Computed values

Cu (Fm-3m), -1% uniaxial strain along [001] by r2SCAN+D3(BJ)-ATM → resistivity–mean free path product in the basal plane 6.493 10⁻¹⁶ Ω m², product of resistivity and electron mean free path along the c direction 6.521 10⁻¹⁶ Ω m², E_strain 0.154 meV/atom, axial stress under uniaxial loading (tensile positive) -0.526 GPa
ordered Rb₁.₅Na₁.₅As (R3̄m, No. 166) by SevenNet-l3i5 (machine-learned potential) → bulk modulus B_0 13 GPa
CsCl-type RuAl, +1.5% shear strain between [001] and [110] by HSE06 → electronic DOS in a window of about ±0.2 eV centered on the Fermi energy 0.623 states/eV per atom, avg. Fermi velocity v_F 6.769 10⁵ m/s, E_strain 1.241 meV/atom, shear stress σ_s 2.011 GPa
Cu₃BiS₄ (I4̄2m, No. 121) by r2SCAN+SOC → electronic DOS in a window of about ±0.2 eV centered on the Fermi energy 0.599 states/eV per atom
Zr₂Mo (Fmmm, No. 69) by HSE06 → electronic DOS in a window of about ±0.4 eV centered on the Fermi energy 1.037 states/eV per atom
RuCu (Amm2, No. 38) by optPBE-vdW → V/N 13 A^3/atom
Mg₂Sb₂Se₃SI₂ (Cm, No. 8) by r2SCAN+SOC → formation energy per atom -0.9 eV per atom
AlB2-type NbB₂ (P6/mmm, No. 191), +3.6% shear strain between [11-20] and [0001] by MACE-MPA-0 (machine-learned potential) → E_strain 9.676 meV/atom, shear stress σ_s 9.014 GPa
LaH₂I (R3̄m, No. 166) by rVV10 → V/N 21 A^3/atom
Zr5NbN6 (P-6m2) by PBEsol → electronic DOS in a window of about ±0.4 eV centered on the Fermi energy 0.297 states/eV per atom, isotropic shear modulus μ (Hill approximation) 163.2 GPa, Young's modulus (Voigt–Reuss–Hill average) 408.8 GPa, elastic modulus C11 514.9 GPa, elastic modulus C12 153.7 GPa, elastic modulus C13 146.3 GPa
Au₃Cu (I4/mmm, No. 139), -1.2% biaxial strain in the (100) plane by r2SCAN → lowest Γ-point phonon frequency excluding acoustic modes (imaginary reported as negative) 75.80 cm^-1
Ga (R3̄m, No. 166) by r2SCAN → cell length a 7.000 Å, ρ 5.343 g cm⁻³, mean nearest-neighbor separation 2.519 Å, mean separation ⟨d⟩ between gallium and its 6 closest neighbors 2.624 Å [experiment: Ga (face-centred orthorhombic, Cmce): density = 5.91 g/cm³ (293 K)]
CsMgAgTe₂ (Cmme, No. 67) by PBEsol → formation energy per atom -0.7 eV per atom
YPdAs (P6̄m2, No. 187) by r2SCAN → V/N 20 A^3/atom
Cu₂TiSe₃ (C2/m, No. 12), on the lattice of Cu2HfSe3 by r2SCAN → mean nearest-neighbor separation 2.418 Å, mean Ti-site bond distance (CN = 9) 2.741 Å
2H-ScCuO₂, at 2.5 GPa by HSEsol → calculated bandgap 3.6 eV [experiment: ScCuO2 (phase not stated) at ambient pressure: band gap = 3.5 eV]
NbCoSi (F-43m), +3% uniaxial strain along [111] by PBEsol → lowest Γ-point phonon frequency excluding acoustic modes (imaginary reported as negative) 273.1 cm^-1
ScFe₂In (Fm3̄m, No. 225) by HSE03 → electronic DOS in a window of about ±0.2 eV centered on the Fermi energy 0.818 states/eV per atom, spin polarisation in the vicinity of the Fermi level -56.95 %, highest spin magnetic moment among all atomic sites 3.154 μ_B
Al₄NP₂Bi (P4̄m2, No. 115) by HSE06 → elastic modulus C33 112.6 GPa, elastic modulus C44 48.48 GPa, Poisson's ratio ν_H in the Hill approximation 0.288, longitudinal sound velocity v_l (polycrystalline) 5.957 km/s, shear sound speed (polycrystalline) 3.252 km/s, Debye temperature derived from elastic moduli 401.9 K
GaAl₅PAs₅ (P3m1, No. 156), +1.2% biaxial strain in the (0001) plane by HSE06 → calculated bandgap 2.0 eV
Ti₃AgGa₂ (P4/mmm, No. 123) by r2SCAN+D3(BJ) → electronic DOS in a window of about ±0.2 eV centered on the Fermi energy 0.831 states/eV per atom
Mg2BN2Cl (C2/c) by MACE-MPA-0 (machine-learned potential) (remark: without LO-TO splitting) → maximum zone-center phonon frequency (no LO-TO splitting) 1689 cm^-1
Ti₂CuPb (P4/mmm, No. 123) by HSE12s → calculated bandgap 0.0 eV
BaZrO₃ (I4/mcm, No. 140), +1.5% biaxial strain in the (001) plane by PET-OMat-S+D3(BJ) (machine-learned potential) (remark: doubtful) → E_strain 6.400 meV/atom, mean biaxial stress (tension positive) 4.550 GPa
CdHg₂Zn₃Te₆ (Pmm2, No. 25) by PBEsol → lowest Γ-point phonon frequency excluding acoustic modes (imaginary reported as negative) 20.48 cm^-1, isotropic average of the lattice thermal conductivity tensor at 300 K 1.917 W/mK, mean phonon thermal conductivity κ_ph at 300 K, excluding phonon-isotope scattering 1.938 W/mK
KNaTa₂O₆ (Fm3̄m, No. 225) by PBEsol → Poisson's ratio ν_H in the Hill approximation 0.251, longitudinal sound velocity v_l (polycrystalline) 7.319 km/s, shear sound speed (polycrystalline) 4.222 km/s, Debye temperature derived from elastic moduli 601.1 K
Mg₄AuTl (I422, No. 97) by r2SCAN → V/N 22 A^3/atom
PbGe₃O₈ (Cmmm, No. 65) by r2SCAN+rVV10 → CBM effective mass 0.18 m₀
δ-AuSn by AM05 (remark: doubtful: it includes the strain energy of another functional's geometry) → formation energy per atom -0.2 eV per atom [experiment: formation enthalpy = -31 kJ/mol (nickel arsenide structure)]
Pd₂Au (I4/mmm, No. 139) by AM05 → electronic DOS in a window of about ±0.2 eV centered on the Fermi energy 1.350 states/eV per atom, avg. Fermi velocity v_F 3.046 10⁵ m/s
AgAsO₃ (C2/m, No. 12) by AM05 → V/N 13 A^3/atom [experiment: AgAsO3 (Pca21): volume = 13.57 Å³/atom (diffraction)]
AgCu2Pt (I-4m2) by EAM (force field) → elastic modulus C44 70.24 GPa, Poisson's ratio ν_H in the Hill approximation 0.361